| Crystal | Space group | System | Functional | Result | experiment |
|---|---|---|---|---|---|
| Cu$_3$NbSe$_3$S | R3m | +2% (11$\bar{2}$0) biaxial strain | HSE06 | calculated bandgap energy 2.29 eV | - |
| CaZrPd$_4$Bi$_2$ | R$\bar{3}$m | P = 2 GPa | PBEsol | dilatation ΔV/V -2.163 % | - |
| ordered Mg$_{0.25}$Zn$_{0.75}$O | Cm | - | PBEsol | electron effective mass m* 0.20 m0 | - |
| Sn2Si3 | Cm | +1% biaxial strain in the (001) plane | PBE | mean atomic volume 26.8 Å3/atom | - |
| ordered Ga$_{0.25}$Al$_{0.75}$N | P$\bar{4}$m2 | P = 10 GPa | r2SCAN | mean atomic volume 10.2 Å3/atom | - |
| ideal β-cristobalite GeO$_2$ | - | with the lattice vectors of TiO$_2$ | revPBE | calculated direct gap E$_g$,dir 0.390 eV | unstrained GeO2 (rutile, P42/mnm): band gap 4.68 eV (10 K, optical absorption) |
| cubic Na$_2$S | - | -1.6% (001) biaxial strain | LDA | strain energy 2.477 meV/atom; average in-plane stress (tensile positive) -1.121 GPa | - |
| CuPt-ordered In$_{0.5}$Al$_{0.5}$P | - | uniaxial [11$\bar{2}$0] strain of +2.25% | LDA | calculated bandgap energy 1.11 eV | In0.5Al0.5P (zincblende random alloy, F-43m): smallest direct gap 2.6 eV (film, low-temperature optical absorption) |